compound; space group; system; functional; volume [Å³/atom]; measured
rhombohedral ordered Sc0.5In0.5N; #166; -1.5% uniaxial strain along [0001]; SevenNet-0 (machine-learned potential); 12.1; -
tetragonal PbGeSi14; #111; -1% biaxial strain in the (100) plane; PBEsol; 20.9; -
tetragonal TiCo2Ta; #123; -; PBEsol; 13.3; -
tetragonal AgCu2Al3; #123; -; PBEsol; 14.1; -
antiperovskite Cr3GaN; #221; +3% uniaxial strain along [111]; PBE; 11.3; -
orthorhombic InAlPSb; #25; +1.5% biaxial strain in the (010) plane; SevenNet-l3i5+D3(BJ) (machine-learned potential); 27.6; -
orthorhombic Pb8S2Se3Te3; #25; -1% uniaxial strain along [001]; GFN1-xTB (tight binding); 27.8; -
MgZnO2; P3m1; +0.8% uniaxial strain along [0001]; MACE-MPA-0 (machine-learned potential); 12.3; -
hcp elemental rhodium; #194; -; rev-vdW-DF2; 13.8; Rh (Fm-3m): volume = 13.75 Å³/atom (diffraction)
trigonal HfW2Mo3N6; #164; at 4 GPa; PBEsol; 10.0; -
monoclinic In3NPAs; #8; +0.8% uniaxial strain along [001]; PBE; 23.4; -
tetragonal BST 50/50 (BaSrTi2O6); #123; -; LDA; 11.9; -
monoclinic aluminum orthoniobate; -; -; PBE; 12.0; -
trigonal PbSb4Te7; #164; -; PBE+D3(BJ); 31.8; -
triclinic BaFe2P2O8; #2; +1.6% uniaxial strain along [010]; r2SCAN; 12.2; -
tetragonal Ag2Cu2Al3; #107; +1% biaxial strain in the (001) plane; PBEsol; 14.5; -
PbHfO3; P4mm; -; PBE; 14.4; PbHfO3 (Pbam): volume = 13.97 Å³/atom (diffraction)
tetragonal Ca2Pb3Si3; #115; -; PBEsol; 23.1; -
orthorhombic AlB3P4; #44; -; PBE+D3(BJ); 16.9; -
orthorhombic ordered In0.125Ga0.875N; #35; -; rev-vdW-DF2; 11.9; -
fluorite calcium difluoride; -; -; PBEsol; 13.2; volume = 13.50 Å³/atom (100 K, diffraction)
Co3Ni2Si10; C2/m; -; GFN1-xTB (tight binding); 14.1; -
cubic lithium superoxide (LiO2); #227; -; WC; 16.2; LiO2 (Fm-3m): volume = 8.59 Å³/atom (diffraction)
orthorhombic titanium monosilicide (TiSi); #65; +1% uniaxial strain along [100]; PBEsol; 14.1; -